Simulation summary

Experimentally, CdS (hexagonal, P63mc) has a Debye temperature of 215 K. Experimentally, CdS (hexagonal, point group 6mm, P63mc) has a longitudinal speed of sound of 4500 m/s, or 4.5 km/s (single crystal, extensional mode). Experimentally, CdS (wurtzite, P63mc) has a transverse speed of sound of 1.84 km/s. With PBE+D3, we obtain for cubic CdS (F4̄3m) a P-wave velocity of 4.09 km s⁻¹, a v_T of 1.83 km s⁻¹ and a Debye temperature of 206 K.
Calculations on K₂EuSiSe₅ (P2₁/c) with r2SCAN0 yield a spin magnetic moment μ_S on the europium atom of 6.95 μB.
Measurements on Pd2ZrSn (Fm-3m) find a = 6.561 Å (cubic MnCu2Al-type full Heusler, 300 K, powder XRD). Calculations on L21 Pd₂ZrSn with vdW-DF2 yield a lattice parameter a of 6.822 Å.
Experiment gives TlCl (Pm-3m) a smallest direct gap of 3.41 eV (CsCl structure, 4.2 K, X6+ to X6-). Calculations on CsCl-type TlCl (at the r2SCAN+rVV10 geometry) with DD-RSH-CAM with spin-orbit coupling yield a calculated minimum direct band gap of 3.04 eV.
Experiment gives Ni2Si (Pnma) a bulk modulus of 147 GPa (orthorhombic Pbnm, x-ray diffraction). Calculations on Ni₂Si (Pnma) with optB86b-vdW yield a bulk modulus B of 200 GPa.
When HgTe (F-43m) is measured, a = 6.43 Å (zincblende, 298 K). With B3LYP, we obtain for HgTe (F-43m) a lattice parameter a of 6.709 Å.
Experiment gives ZrZn2 (Fd-3m) a = 7.393 Å. Calculations on C15 ZrZn₂ (Fd3̄m) with LDA yield a lattice parameter a of 7.195 Å.
Measurements on Na7Co2O6 (C2/c) find a volume of 14.47 Å³/atom (diffraction). Calculations on Na₇Co₂O₆ (C2/c) with rVV10 yield a mean atomic volume of 14 Å³/atom.
With r²SCAN, we obtain for Pb₃BiV₃O₁₂ (Cc) a mean atomic volume of 17 Å³/atom.
Experimentally, Cs2AgSbCl6 (Fm-3m) has a = 10.713 Å (powder X-ray diffraction). Calculations on Cs₂AgSbCl₆ double perovskite (Fm3̄m) with MS2 yield a lattice parameter a of 10.718 Å.
With r²SCAN, we obtain for Bi₃O₄Cl (C2/c) a lattice parameter a of 19.450 Å, a b-axis lattice constant of 5.697 Å, a lattice parameter c of 5.732 Å and a β angle of 105.78 deg.
Experimentally, BeAlSiO4(OH) (P21/c) has a formation enthalpy of -2533 kJ/mol (euclase, 298 K). Calculations on BeAlSiO4(OH) (P21/c) with HSE06+D3 yield an E_form of -2.7 eV atom⁻¹.
In experiments on EuAuSb (P63/mmc), a = 4.669, c = 8.486 Å. With revPBE+D3, we obtain for EuAuSb (P6₃/mmc) a lattice parameter a of 4.698 Å and a lattice parameter c of 7.795 Å.
With vdW-DF3-opt2, we obtain for C14 TiCr2 (P63/mmc) a spin magnetic moment μ_S on the titanium atom of 0.00 μB and a spin magnetic moment μ_S on the chromium atom of 0.00 μB.
Experimentally, Bi2Se3 (R-3m) has a = 4.138, c = 28.64 Å. With vdW-DF2, we obtain for α-Bi₂Se₃ a lattice parameter a of 4.339 Å and a lattice parameter c of 30.409 Å.
Calculations on Ag₆Mo₁₀O₃₃ (P1̄) with PBE+D3 (remark: of the electrons alone, at long wavelengths) yield an optical refractive index of 2.33 and a refractive index anisotropy (Δn) of 0.222.
Measurements on AuI (P42/ncm) find a cohesive energy of 501 kJ/mol, or 2.6 eV per atom (heats of formation). Calculations on AuI (P4₂/ncm) (at the r2SCAN+rVV10 geometry) with diffusion Monte Carlo yield a cohesive energy (E_c) of 2.30 eV atom⁻¹.
Experiment gives ZrSi2 (Cmcm) a = 3.706, b = 14.735, c = 3.672 Å (diffraction, on the paper's own axes). With r2SCANh, we obtain for C49 ZrSi₂ a lattice parameter a of 3.689 Å, a b-axis lattice constant of 14.813 Å and a lattice parameter c of 3.655 Å.
In experiments on V5Si3 (I4/mcm), the volume is 13.21 Å³/atom (diffraction). Calculations on tetragonal V₅Si₃ with HSEsol yield a mean atomic volume of 12 Å³/atom.
Calculations on Ba₃Cr₂O₈ (R3̄m) (lattice parameters and atomic positions from r2SCAN+U) with r2SCAN+U with independent particles and HSE06's gap, at long wavelengths yield an optical refractive index of 2.01 and a refractive index anisotropy (Δn) of 0.0424.
Experiment gives Ag8GeS6 (Pna21) a band gap of 1.4 eV (single crystal). With HSE06 with spin-orbit coupling, we obtain for Ag8GeS6 (Pna21) (on the r2SCAN structure) a calculated minimum direct band gap of 1.53 eV.
In the lab, CsDyZnTe3 (Cmcm) shows a band gap of 2.12 eV (orthorhombic, approximate). With r2SCANh, we obtain for CsDyZnTe₃ (Cmcm) (at the r2SCAN+rVV10 geometry) (remark: 4f levels left out) a calculated minimum direct band gap of 2.23 eV.
With r²SCAN, we obtain for ZrIrSn (P6̄2c) an E_form of -0.8 eV atom⁻¹.
When GdVO4 (I41/amd) is measured, the bulk modulus is 114.6 GPa (powder, ultrasonic measurements). With r²SCAN, we obtain for zircon GdVO₄ a bulk modulus B of 134 GPa.
As measured, CrN (Fm-3m) has a highest zone-centre phonon of 403 cm⁻¹ (film, 300 K, far-infrared ellipsometry). With r2SCAN0, we obtain for rock-salt CrN (remark: without LO-TO splitting) a top zone-centre optical mode of 446 cm⁻¹.
With MS2, we obtain for Cd2SiO4 (Fddd) a G_iso of 43.1 GPa, an isotropic modulus of elasticity E of 116 GPa, a Poisson coefficient ν in the isotropic approximation of 0.347, an elastic constant C11 of 189 GPa, an elastic constant C12 of 69.5 GPa and an elastic constant C13 of 134 GPa.
With revPBE+D3, we obtain for ZnAl2O4 spinel (Fd-3m) an ε_inf of 3.43.
Measurements on LaRhO3 (Pnma) find a band gap of 1.6 eV. Calculations on LaRhO₃ (Pnma) (r2SCAN-optimized structure) with QSGW yield a calculated minimum direct band gap of 2.54 eV.
Experiment gives Sr2CdGe2OS6 (P-421m) a band gap of 3.13 eV (tetragonal). With HSE06, we obtain for Sr₂CdGe₂OS₆ (P4̄2₁m) a calculated band gap of 3.6 eV.
Experiment gives NaBiO3 (R-3) a volume of 14.31 Å³/atom (diffraction). With revTPSS, we obtain for ilmenite-type NaBiO₃ a mean atomic volume of 15 Å³/atom.
Calculations on Cr5Si3 (I4/mcm) with B3LYP yield a spin magnetic moment μ_S on the chromium atom of 3.19 μB and a spin magnetic moment μ_S on the silicon atom of 0.03 μB.
With HSEsol, we obtain for α-P4S3 (Pnma) a calculated band gap of 3.4 eV.